## Al4As4GaP (Imm2)
HSEsol results
calculated band gap: 2.03 eV

## NbWSSe3 (Pmn21), Cl substituting for S, 1 in 4
r2SCAN+SOC results
density of states within about 0.4 eV of the Fermi energy: 0.352 states/eV per atom

## strontium chromium oxide SrCrO4 (I41/a), (001) surface, 6.1 Å thick film
r2SCAN+rVV10 results
surface energy γ: 0.59 J m⁻²

## BIn2Sb3 (I-4m2), point defect S(Sb) (next to 2 B), site fraction 1/15
r²SCAN results
remark: doubtful: a label or description may not fit the structure that was computed
average distance from the dopant site to its 2 nearest neighbors: 2.253 Å

## ordered MgTe0.5Se0.5 (P4/mmm)
r2SCAN+rVV10 results
threshold energy for strong absorption (10 per micrometer): 3.488 eV
optical reflectance for 589 nm light: 22.87 %
RI at 589 nm: 2.833
absorption index k at 589 nm: 0.012
RI at 193 nm: 2.364
absorption index k at 193 nm: 2.405

## Sr2Pt5Ag5 (Pmmm)
SOGGA results
density of states within about 0.4 eV of the Fermi energy: 0.407 states/eV per atom

## S2Te2Y3 (P-1), point defect V(Y)× (next to 3 S and 3 Te), supercell of 35 atoms
SOGGA results
density of states within about 0.4 eV of the Fermi energy: 0.186 states/eV per atom

## Al2B3GaN6 (P31m)
HSE06@PBE results
calculated band gap: 5.44 eV

## PtS9SeSn4 (P3m1), point defect V(Sn)× (site 3 of 4), 45-atom cell, chemical potentials of the pure elements
HSE06+D3(BJ) results
remark: doubtful: it includes the strain energy of another functional's geometry
formation enthalpy: 3.59 eV

## magnesium beryllium zinc oxide MgBeZn2O4 (I-42m), (100) surface, 11.0 Å thick film
r²SCAN results
VBM depth below vacuum: 6.39 eV

## Sb6S4Se2Te3, neutral Sb vacancy (site 5 of 6) in a sheet, 30-atom cell
PBEsol results
separation of the outermost nuclei along the surface normal: 7.144 Å
average outward displacement of the defect's nearest neighbors: -0.364 Å
maximum atomic displacement in the host lattice: 2.130 Å

## AlIn7P2Sb6 (Pm), point defect Mg(In) (site 3 of 7), site fraction 1/14
r²SCAN results
substitution energy: -0.10 eV

## Pb6Se5Te (P-3m1)
PBEsol results
remark: doubtful: the gap is so narrow that the bands may be inverted
effective mass of electrons: 0.11 m₀

## WCo2Pt intermetallic (I-4m2), (100) surface, 5.5 Å thick film
r²SCAN results
average nearest-neighbour interatomic distance: 2.574 Å
distance between the top and bottom atomic planes of the slab: 3.744 Å
shortest interatomic distance d_min: 2.502 Å

## yttrium scandium indium nitride YSc2InN4 (Cmmm), point defect V(In)×, 32-atom cell, chemical potentials of the pure elements
SevenNet-0+D3(BJ) (machine-learned potential) results
formation enthalpy: 4.17 eV

## rubidium uranium copper sulfide RbUCuS3 (Cmcm)
PBEsol results
lattice parameter a: 3.893 Å
cell length b: 14.49 Å
c lattice constant: 10.11 Å
experimental value: a = 3.989 Å (single crystal, 153 K, single-crystal X-ray diffraction, on the paper's own axes)